Crystal	Symmetry	System	Functional	Calculated band gap [eV]	expt.
Na2Mg2Si2O7	P-31m	-	GW (G0W0 from r2SCAN)	7.09	-
MgCd3SeTe3	Pmm2	-	GW (G0W0 from r2SCAN)	1.91	-
HfTaMo2C4	Cmmm	-	DFT-PBEsol	0.00	-
CaPdCu2	R3m	-	HISS	0.00	-
SrCa3Te2S2	Cmmm	biaxially strained by -1.5% in the (001) plane	r2SCANh+SOC	2.53	-
Li2Hg2PSb	R3m	-1.5% strain along [1-100], no Poisson relaxation	DFT-PBEsol	0.00	-
TiCu3S4	P-43m	-	DFT-PBEsol	0.00	-
ZnGa6SnN8	P-42m	constrained to the ZnAl6SnN8 lattice	TASK	2.08	-
Sn4GeS4Se6	P3m1	-	r2SCAN+D3(BJ)	0.29	-
LaFClI	R3m	+1.5% biaxial strain in the (0001) plane	TPSSh	4.09	-
In2Ga2P3Sb	Cmm2	-	HISS+SOC	0.94	-
MgCdZnO3	P3m1	-1.5% biaxial strain in the (0001) plane	TASK	1.78	-
Na2ZnCl4	Cmmm	-	GW (G0W0 from HSE06)	7.37	-
chalcopyrite MgSiAs2	I-42d	-3% biaxial strain in the (110) plane	GLLB-SC	1.88	unstrained MgSiAs2 (I-42d): band gap 1.83 eV
CuPt-ordered Ga0.5Al0.5As	R3m	biaxially strained by +1.5% in the (0001) plane	HSE12s	1.50	-
AuBO2	Cc	-	mBJ	1.80	-
Mg3NSb	Pm-3m	-	hybrid DFT (HSE06)	1.39	Mg3NSb (Pm-3m): smallest direct gap 1.3 eV (film, 295 K, optical absorption onset)
CoNiAgCu	Pmm2	-	r2SCAN+rVV10	0.00	-
AgTaWMo	Pmmm	-	HSEsol	0.00	-
Y2AlSi2	Immm	biaxially strained by -0.5% in the (001) plane	hybrid DFT (HSE06)	0.00	-
Zn3AsCl2I	Pm	on the lattice of Zn3PCl2I	TASK	2.73	-
Ta2AuMg	P4/mmm	-	rVV10	0.00	-
In2AlN3	P-3m1	P = 6 GPa	hybrid DFT (HSE06)	2.49	-
AlGaTe5	I-4	-	DFT (r2SCAN)	1.51	-
CaGe3S4	Pm	biaxially strained by -1.2% in the (010) plane	r2SCANh	1.04	-
wurtzite-derived Zn2PN3	-	+2% strain along [100], no Poisson relaxation	hybrid DFT (HSE06)	4.04	Zn2PN3 (Cmc21): optical gap 3.7 eV (at an unstated temperature, by diffuse reflectance spectroscopy, on a powder)
ordered CdS0.5Te0.5	Pmn2_1	P = 0.5 GPa	DD-PBE0	1.27	-
La2Se3	C2/c	-	evGW0@r2SCAN	3.14	La2Se3 (I-43d): band gap 2.3 eV
NaAuBaTe2	P2/c	-	r2SCAN+rVV10	2.04	-
NaLuTe2	R-3m	constrained to the NaLaTe2 lattice	WC	1.48	-
NaFe2IO6	R3	-	HISS	4.12	-
NbWVC3	Cm	-	HSEsol	0.00	-